Computed values

Calculations on hexagonal close-packed Ni with r2SCAN meta-GGA (remark: doubtful: it includes the strain energy of another functional's geometry) yield an energy relative to fcc of 43.05 meV atom⁻¹.
With PET-MAD-S 1.6 (machine-learned potential), we obtain for PtCu (space group Pm-3m) a cell volume per atom of 13.5 A^3/atom.
With DFT (PBE), we obtain for Mo3C2P (space group R32) (+1% biaxial strain in the (0001) plane) an out-of-plane strain ε⊥ for the (0001) orientation of -0.573 %.
Calculations on GeSiO4 (space group Cm) ((100) biaxial strain, ε = -3%) with DFT (PBE) (remark: doubtful) yield a harmonic mean of the directional hole effective masses of 4.142 mₑ.
With DFT (PBE), we obtain for Sr5Ge3H (space group I4/mcm) a ΔEf of -0.56 eV per atom.
With DFT (PBEsol), we obtain for Al2In (space group I4/mmm) (at p = 8 GPa) (remark: without LO-TO splitting) a highest Γ-point phonon frequency of 318 cm^-1.
With DFT (PBE), we obtain for Ru4Ge3Si (space group R3) (+2% biaxial strain in the (11-20) plane) a strain energy of 11.15 meV atom⁻¹ and a mean biaxial stress (tension positive) of 6.380 GPa.
With PBE0, we obtain for In2CS (space group P3m1) a computed Eg (direct) of 1.103 eV.
With PET-OMAD-S (machine-learned potential), we obtain for cubic BAs an empirical Vickers hardness estimate of 16.26 GPa, a longitudinal sound speed in the polycrystalline material of 7.289 km s⁻¹, a S-wave velocity of the polycrystalline material of 4.543 km s⁻¹ and a θD from the mean sound velocity of 623.8 K. In experiments on it, the Knoop hardness is 19 GPa and the Debye temperature is 800 K (zincblende).
Calculations on cubic perovskite HfPbO3 with DFT (PBE) yield a ρ of 10.04 g/cc, an average distance from each atom to its closest neighbor of 2.249 Å, an a-axis length of 4.154 Å and an average Hf-site bond length (6 nearest neighbors) of 2.077 Å.
With optB86b-vdW, we obtain for Ti3NbO8 (space group P6_3mc) (remark: doubtful) a density of electronic states g(E) within roughly 0.4 eV on either side of the Fermi level of 0.317 states/eV per atom.
With PET-MAD-S 1.6 (machine-learned potential), we obtain for Al2CuAg (space group R3m) ((11-20) biaxial strain, ε = -2%) a strain energy of 6.182 meV atom⁻¹ and a mean biaxial stress (tension positive) of -3.213 GPa.
With DFT (PBE), we obtain for TaCrO4 (space group I4_1md) ((001) biaxial strain, ε∥ = +3%, ε⊥ = 0) a magnetization M of 0.50 μ_B/atom.
With SevenNet-0 (machine-learned potential), we obtain for wurtzite GaN (space group P63mc) (+2.4% biaxial strain in the (0001) plane) a lowest zone-centre optic mode frequency (negative when imaginary) of 137.3 cm^-1.
With MACE-MPA-0 (machine-learned potential), we obtain for Ba3ZrSn2O9 (space group Cmmm) a ΔEf of -2.68 eV per atom.
Calculations on Al4P2AsSb (space group Pmm2) (-1% biaxial strain in the (010) plane) with DFT (PBEsol) yield a cell volume per atom of 22.7 A^3/atom.
Calculations on SiO2 (space group P1) ((001) biaxial strain, ε = -1%) with DFT (PBEsol) (remark: doubtful) yield a harmonic mean of the directional hole effective masses of 5.072 mₑ.
With GLLB-SC, we obtain for rock-salt MgS ((001) biaxial strain, ε = +1%) a computed Eg (direct) of 6.195 eV.
Calculations on ZnGe3O7 (space group C2) with HSE06@PBE yield a computed Eg (direct) of 4.221 eV.
Calculations on BaCuHfO4 (space group I4mm) with AM05 yield a density of electronic states g(E) within roughly 0.2 eV on either side of the Fermi level of 0.117 states/eV per atom.
With vdW-DF-C09, we obtain for Cu2Ni (space group Fm-3m) a cell volume per atom of 13.1 A^3/atom.
Calculations on Al2InSb2As (space group Imm2) with DFT (PBE) yield a computed bandgap energy of 0.90 eV.
With DFT (PBE), we obtain for cubic TaN a density of electronic states g(E) within roughly 0.2 eV on either side of the Fermi level of 0.420 states/eV per atom.
Calculations on Li2NiZrS4 (space group P2/m) with DFT (PBEsol) yield a cell volume per atom of 16.5 A^3/atom.
Calculations on Cd2Sn2Se3Te (space group P4/mmm) (cell parameters taken from Sn2Ge2Se3Te) with r2SCAN meta-GGA yield a density of electronic states g(E) within roughly 0.2 eV on either side of the Fermi level of 0.162 states/eV per atom.
Calculations on Zn2SeTe (space group P-4m2) (+2% uniaxial strain along [110], other dimensions held) with DFT (PBE) yield a lowest zone-centre optic mode frequency (negative when imaginary) of 53.55 cm^-1.
With rev-vdW-DF2, we obtain for W2Se3Te (space group P3m1) ((0001) biaxial strain, ε∥ = +1%, ε⊥ = 0) a harmonic mean of the directional hole effective masses of 0.989 mₑ, a strain energy of 2.628 meV atom⁻¹ and a mean biaxial stress (tension positive) of 1.997 GPa.
With r2SCAN meta-GGA, we obtain for L10 NiCu (space group P4/mmm) a cell volume per atom of 10.9 A^3/atom.
With DFT (PBE), we obtain for Au3RbSe2 (space group P-3m1) (uniaxial [0001] strain of +1.5%) an average transverse strain of -0.435 %.
Calculations on Sn3SiO8 (space group P2) with DFT (PBEsol) yield a shortest O–neighbor distance in the first coordination shell of 1.788 Å and a longest O–X distance (X = first-shell neighbor) of 2.087 Å.
With B3LYP+SOC, we obtain for zinc-blende GaSb ((110) biaxial strain, ε = -0.75%) a computed Eg (direct) of 0.401 eV. Experiment gives unstrained GaSb (cubic, F-43m) a band gap of 0.7 eV (300 K).
With rSCAN, we obtain for PtLiF6 (space group R-3) (remark: doubtful: it includes the strain energy of another functional's geometry) a ΔEf of -1.87 eV per atom.